Calculated properties

crystal	space group	case	functional	remark	result	measured
HfS2	P-3m1	-	HSE06	-	calculated band gap 2.07 eV	band gap = 1.96 eV (n-type)
B4MgRh	Cmmm	-	PBEsol	-	mean linear thermal expansion at 300 K in the full quasi-harmonic approximation by PBEsol 7.6 10⁻⁶/K; share of the other modes' expansion at 300 K that stiffening modes cancel, by PBEsol 0.0 %	-
AlInLiRh	F-43m	-	r2SCAN	-	magnetic moment 0.00 μB/atom	-
O6ThTi2	C2/m	-	HSE06	-	static dielectric constant 29.9	-
Be2F6KLi	P1	-	r2SCAN+rVV10	-	density 2.35 g/cm³; cohesive energy 4.93 eV/atom	-
CaO3Sn	Pnma	-	r2SCAN	-	formation energy -2.50 eV/atom	-
YPb3	Pm-3m	-	r2SCAN, for the best-conducting or the mean polarisation	-	energy of the lowest plasmon for the best-conducting or the mean polarisation 13.05 eV	-
Nb6PtCu	Pm-3	-	r2SCAN, for the best-conducting or the mean polarisation	-	energy of the lowest plasmon for the best-conducting or the mean polarisation 16.74 eV	-
Ca3Co(CN)3	P63/m	temperature: 300	r2SCAN	-	lattice thermal conductivity in its best direction at 300 K by the Boltzmann equation in r2SCAN 2.85 W/(m K); lattice thermal conductivity in its worst direction at 300 K by the Boltzmann equation in r2SCAN 1.49 W/(m K); ratio of the best direction's lattice thermal conductivity to the worst's at 300 K by the Boltzmann equation in r2SCAN 1.92; mean lattice thermal conductivity with one isotope of each element at 300 K by the Boltzmann equation in r2SCAN 1.96 W/(m K); share of the lattice thermal conductivity that is tunnelling between modes in r2SCAN at 300 K 20 %; share of the heat-carrying phonons' scattering that is by four-phonon collisions at 300 K by the Boltzmann equation in r2SCAN 33 %	-
BaN2Nb2O3	C2/m	-	r2SCAN+rVV10	-	formation energy -2.37 eV/atom	-
ThAu	Cmcm	-	r2SCAN	-	density 13.67 g/cm³	-
titanite-type NaO5PTi	-	-	HSE06	-	calculated least direct gap 4.92 eV	-
Cl2NbS2	Cm	-	r2SCAN+rVV10	-	density-of-states mass of the electrons 2.36 mₑ; electron mass in the lightest direction 0.33 mₑ; electron mass in the heaviest direction 39.65 mₑ; electrons' distance to the next band at their edge 0.45 eV; density-of-states mass of the holes 12.12 mₑ; hole mass in the lightest direction 3.22 mₑ	-
AgCaMg2	Cmcm	-	PBEsol	-	density 3.39 g/cm³; states at Fermi level 0.54 per eV per atom	-
rock-salt BrK	Fm-3m	-	HSE06	-	calculated band gap 5.60 eV	band gap = 7.4 eV
Al3BNa4S8	C2	-	r2SCAN+rVV10	-	formation energy -1.27 eV/atom	-
CuHfS5Ta	Cmc21	-	HSE06	-	calculated band gap 0.58 eV	-
Hf2NbSb	I-4	-	r2SCAN	-	magnetic moment 0.00 μB/atom	-
B2 YZn	-	-	PBE	-	formation energy -0.37 eV/atom	formation enthalpy = -89.7 kJ/mol (give or take 0.023, extrapolated from higher temperatures, at 298 K, from the vapour pressure of zinc)
MoNb2Si2	P4/mbm	-	anisotropic Eliashberg theory in r2SCAN	-	superconducting temperature by anisotropic Eliashberg theory in r2SCAN 2.3 K	-
grattarolaite (Fe3O3(PO4))	R3m	-	r2SCAN+U	-	formation energy -1.97 eV/atom	-
HI	P-4	-	r2SCAN+D4	-	formation energy 0.02 eV/atom	-
ZrTiS6	Pm	carriers: electrons	a calculation of masses (PBEsol's bands fitted to HSE06's, without spin-orbit coupling)	-	electron mass in HSE06, in the lightest direction 0.36 mₑ; electron mass in HSE06, in the heaviest direction 4.46 mₑ; density-of-states mass of the electrons in HSE06 1.25 mₑ; assured density-of-states mass of the electrons in HSE06 1.25 mₑ; complexity factor of the electrons in HSE06 2.0; assured complexity factor of the electrons in HSE06 2.0	-
Cd2Pt	Fm-3m	-	r2SCAN	-	formation energy -0.30 eV/atom	-
As2KNaTe4	P1	-	r2SCAN+rVV10	-	volume 35.0 Å³/atom	-
PaRhSn	F-43m	-	PBEsol	-	formation energy -0.61 eV/atom	-
Ba4O10Pb3	Cmce	-	HSE06	-	calculated least direct gap 1.01 eV; calculated band gap with spin-orbit coupling 0.99 eV	-
K2Na3InO4	Pmc21	temperature: 300	Boltzmann equation in PET-MAD, on a structure that the potential relaxed and DFT didn't	-	mean lattice thermal conductivity at 300 K by the Boltzmann equation in a learned potential 0.98 W/(m K); lattice thermal conductivity in its best direction at 300 K by the Boltzmann equation in a learned potential 1.10 W/(m K); lattice thermal conductivity in its worst direction at 300 K by the Boltzmann equation in a learned potential 0.76 W/(m K); ratio of the best direction's lattice thermal conductivity to the worst's at 300 K by the Boltzmann equation in a learned potential 1.44; mean lattice thermal conductivity with one isotope of each element at 300 K by the Boltzmann equation in a learned potential 0.98 W/(m K); mean width of the phonons, as a share of their frequency, at 300 K by the Boltzmann equation in a learned potential 5.1 %	-
NbO3Rb	R3m	-	r2SCAN	-	volume 13.7 Å³/atom	NbO3Rb (P-1): volume = 17.24 Å³/atom (diffraction)
AsO5Sb	P212121	-	r2SCAN+rVV10 with independent particles and HSE06's gap, where absorption reaches 1 per μm	0.58 eV above the gap	photon energy at which absorption reaches 1 per μm 4.67 eV	-
O9Y2Zr3	P-1	-	r2SCAN	-	magnetic moment 0.00 μB/atom	-
KInS2	C2/c	-	r2SCAN+rVV10	-	formation energy -1.16 eV/atom	-